Calculated properties

Crystal  Space group  Case  Theory  Remark  Result  measured
titanium molybdenum telluride (TiMoTe4)  P21/m  +3% biaxial strain in the (001) plane  PBE+D3(BJ)  -  maximum first-shell bond length around tellurium 2.861 Å; relative change in the (001) interplanar spacing -2.293 %  -
LaZrNO2  Pmma  -  RPBE  doubtful  orientationally averaged effective hole mass (harmonic average) 0.634 m₀  -
Hg2Sr2CTe  P-6  -  PBE+D4  -  mean density of states in a window of roughly ±0.4 eV centred on E_F 0.288 states/eV per atom  -
strontium calcium tin oxide (SrCaSn2O6)  Fm-3m  -  r²SCAN  -  conduction-band effective mass 0.23 m₀  -
bismuth oxytelluride  I4/mmm  -  GGA-PBEsol  -  mean density of states in a window of roughly ±0.2 eV centred on E_F 0.044 states/eV per atom; G_H 38.61 GPa; modulus of elasticity (Hill average) 99.91 GPa; elastic stiffness c11 146.7 GPa; elastic stiffness c12 75.15 GPa; elastic stiffness c13 49.77 GPa  -
TaBiLaKO6  P4mm  -  AM05  -  conduction-band effective mass 0.38 m₀  -
ordered Ge0.25Si0.75O2  C2/m  +1.6% biaxial strain in the (001) plane  GGA-PBEsol  -  atomic volume 8.5 Å3/atom  -
ordered W0.5Mo0.5Te2  P-6m2  +4.5% biaxial strain in the (0001) plane, other dimensions held  GLLB-SC  -  calculated band-gap energy 0.57 eV  -
In3GaSe3S  P3m1  -  PET-OMat-S+D3(BJ) (machine-learned potential)  -  formation enthalpy -0.52 eV/atom  -
Ge2BiSbTe5  Cm  -2.25% biaxial strain in the (001) plane, other dimensions held  vdW-DF-cx  -  calculated band-gap energy 0.16 eV  -
MnZn4 intermetallic  Im-3m  +1% uniaxial strain along [001]  GGA-PBEsol  not the ground state  atomic volume 18.0 Å3/atom  -
yttrium scandium aluminum nitride (Y2Sc5AlN8)  C222  -  PET-OMat-S (machine-learned potential)  -  wavenumber of the lowest-lying optical phonon at the Brillouin zone centre (negative if imaginary) -75.66 cm⁻¹  -
magnesium tin oxide (MgSn3O4)  P4mm  -  rev-vdW-DF2  -  a-axis lattice constant 3.870 Å; cell parameter along the c axis 9.576 Å; mass density 5.146 g/cc; average nearest-neighbor distance 2.147 Å  -
aluminum arsenide  -  on the lattice of AlP  GGA-PBE  -  average nearest-neighbor distance 2.385 Å; average nearest-neighbor distance at the 4-coordinate As site 2.385 Å  -
thortveitite-type magnesium pyroarsenate  -  -2% biaxial strain in the (001) plane  SevenNet-0 (machine-learned potential)  -  atomic volume 12.0 Å3/atom  unstrained Mg2As2O7 (C2/m): volume = 11.77 Å³/atom (diffraction)
tungsten vanadium nitride (W4VN5)  I4/m  -  GGA-PBEsol  -  atomic volume 9.9 Å3/atom  -
hafnium chromium tantalum nitride (HfCr2Ta3N6)  Pmm2  -  GGA-PBE  -  magnetic moment 0.44 Bohr magnetons per atom  -
WMoSe4  P-3m1  at 6 GPa  GFN1-xTB (tight binding)  -  conduction-band effective mass 0.63 m₀  -
Sr2MgB2O6  C2/m  +1.5% biaxial strain in the (010) plane  GGA-PBE  -  maximum first-shell bond length around oxygen 1.399 Å; relative change in the (010) interplanar spacing -0.584 %  -
wurtzite aluminum phosphide  P63mc  -  GGA-PBEsol  -  elastic stiffness c13 45.45 GPa; elastic stiffness c33 172.3 GPa; elastic stiffness c44 36.10 GPa; Voigt-Reuss-Hill Poisson ratio ν_VRH 0.282; hardness (Vickers, empirical estimate) 6.690 GPa; longitudinal acoustic velocity (polycrystalline average) 7.870 km s⁻¹  AlP (zincblende, F-43m): Knoop hardness = 500 kgf/mm² (300 K)
tantalum tungsten sulfide (TaWS4)  P-6m2  -  optB88-vdW  -  atomic volume 19.1 Å3/atom  -
In2SbBi  P4mm  -  PBE+D3(BJ)  -  wavenumber of the lowest-lying optical phonon at the Brillouin zone centre (negative if imaginary) 45.52 cm⁻¹  -
TaNbC2  P-6m2  -2.4% biaxial strain in the (0001) plane  LDA  -  mean density of states in a window of roughly ±0.2 eV centred on E_F 0.722 states/eV per atom; Fermi-surface average of v_F 3.792 10⁵ m/s; strain energy 27.13 meV atom⁻¹; mean in-plane stress (negative in compression) -16.75 GPa  -
NiFe intermetallic  R-3m  -  MS2  -  magnetic moment 1.67 Bohr magnetons per atom  Fe0.5Ni0.5 (alloy, Fm-3m): saturation moment per atom = 1.56 μB (single crystal, 300 K, disordered, volume magnetization)